First-principles data

| crystal | space group | case | method | remark | result | experimental value |
|---|---|---|---|---|---|---|
| chalcopyrite ZnGeAs2 | I-42d | - | PET-OMAD-S (machine-learned potential) | - | energy of formation -0.13 eV/atom | formation enthalpy -73.2 kJ/mol |
| tetragonal PbSnIr | P4/nmm, tetragonal | superlattice with a 1 + 1 repeat | PET-OMAD-S (machine-learned potential) | - | energy of formation -0.07 eV/atom | - |
| zinc-blende InN | - | - | SevenNet-0 (machine-learned potential) | - | shear modulus (Hill average) 49.02 GPa; Young's modulus (Hill average) 128.9 GPa; elastic constant C11 154.9 GPa; elastic constant C12 96.16 GPa; elastic constant C44 69.08 GPa; Poisson's ratio (Hill average) 0.314 | - |
| orthorhombic SnCaSrBaO | Pmm2, orthorhombic | superlattice with a 2 + 2 repeat | r2SCAN | - | volume 27.8 Å³/atom | - |
| GeGaBiSe | P3m1 | - | r2SCAN+D3(BJ) | - | volume 28.1 Å³/atom | - |
| hexagonal CdMnSe2 | P-6m2, hexagonal | superlattice with a 2 + 2 repeat | HSE06 | not the ground state | largest spin moment on one atom 4.489 μB | - |
| tetragonal Li2RbTlSe2 | P4mm, tetragonal | - | r2SCAN-L | doubtful | hole mass (harmonic mean over directions) 0.643 m_e | - |
| delafossite ScAgO2 | - | - | MACE-MPA-0 (machine-learned potential) | - | energy of formation -2.41 eV/atom | - |
| monoclinic TiHfO | P2/m, monoclinic | superlattice with a 1 + 1 repeat | r2SCAN | - | density of states within about 0.4 eV of the Fermi level 0.319 states/eV per atom | - |
| La2Ir2AlGa2 | Cm | - | r2SCAN | - | mean distance from La to its nearest neighbour 3.042 Å | - |
| orthorhombic Ni4MoV | Pmmm, orthorhombic | superlattice with a 1 + 1 repeat | HSE06 | - | energy of formation -0.04 eV/atom | - |
| trigonal ordered Zr1.5Ti1.5Sn | P-3m1, trigonal | superlattice with a 2 + 2 repeat | r2SCAN | - | energy of formation -0.32 eV/atom | - |
| ZrTiTa2Co2 | Cmme | 2 + 2 superlattice | r2SCAN | - | volume 15.7 Å³/atom | - |
| monoclinic BiLaLiNaSe4 | Pm, monoclinic | superlattice with a 2 + 2 repeat | HSE06 | - | volume 26.3 Å³/atom | - |
| hexagonal Zn2Rb2AsP | P-6m2, hexagonal | superlattice with a 1 + 1 repeat | HSE06 | - | volume 27.8 Å³/atom | - |
| tetragonal GaCo3 | I4/mmm, tetragonal | - | PBEsol+DMFT | - | largest lasting moment of a d shell in the paramagnet 0.859 μB; largest instantaneous moment of a d shell 1.606 μB; mass enhancement of the quasiparticles 2.146 | - |
| rhombohedral RuCoFeGe | R-3m, rhombohedral | superlattice with a 2 + 2 repeat | PBEsol | - | density of states within about 0.4 eV of the Fermi level 0.880 states/eV per atom; spin polarisation near the Fermi level -35.99 %; shear modulus (Hill average) 59.68 GPa; Young's modulus (Hill average) 164.5 GPa; largest spin moment on one atom 2.920 μB; Poisson's ratio (Hill average) 0.378 | - |
| rhombohedral Hf2CSe | R3m, rhombohedral | - | r2SCAN+SOC | - | density of states within about 0.4 eV of the Fermi level 0.136 states/eV per atom | - |
| tetragonal BiSbO4 | I41/a, tetragonal | - | SevenNet-l3i5 (machine-learned potential) | - | volume 14.0 Å³/atom | BiSbO4 (C2/c): volume 12.86 Å³/atom (293 K, diffraction) |
| tetragonal WMoCa2O8 | I-4, tetragonal | superlattice with a 1 + 1 repeat | LDA | - | calculated band gap 3.38 eV | - |
| monoclinic NiCoHf2 | P21/m, monoclinic | - | PBEsol | - | volume 15.4 Å³/atom | - |
| orthorhombic Ga2InAs2Sb | Imm2, orthorhombic | - | PBEsol | - | calculated band gap 0.00 eV | - |
| orthorhombic Pt2NbTiSi2 | Pmc21, orthorhombic | superlattice with a 1 + 1 repeat | PET-OMat-S (machine-learned potential) | - | shear modulus (Hill average) 87.47 GPa; Young's modulus (Hill average) 229.3 GPa; highest zone-centre vibration of the computed cell 427.8 cm⁻¹; Poisson's ratio (Hill average) 0.311; longitudinal speed of sound in a polycrystal 5.456 km/s; transverse speed of sound in a polycrystal 2.857 km/s | - |
| monoclinic Al4Pt3Ni3Co2 | Pc, monoclinic | superlattice with a 2 + 2 repeat | PBEsol | - | density of states within about 0.4 eV of the Fermi level 0.736 states/eV per atom; spin polarisation near the Fermi level -25.32 %; largest spin moment on one atom 1.154 μB | - |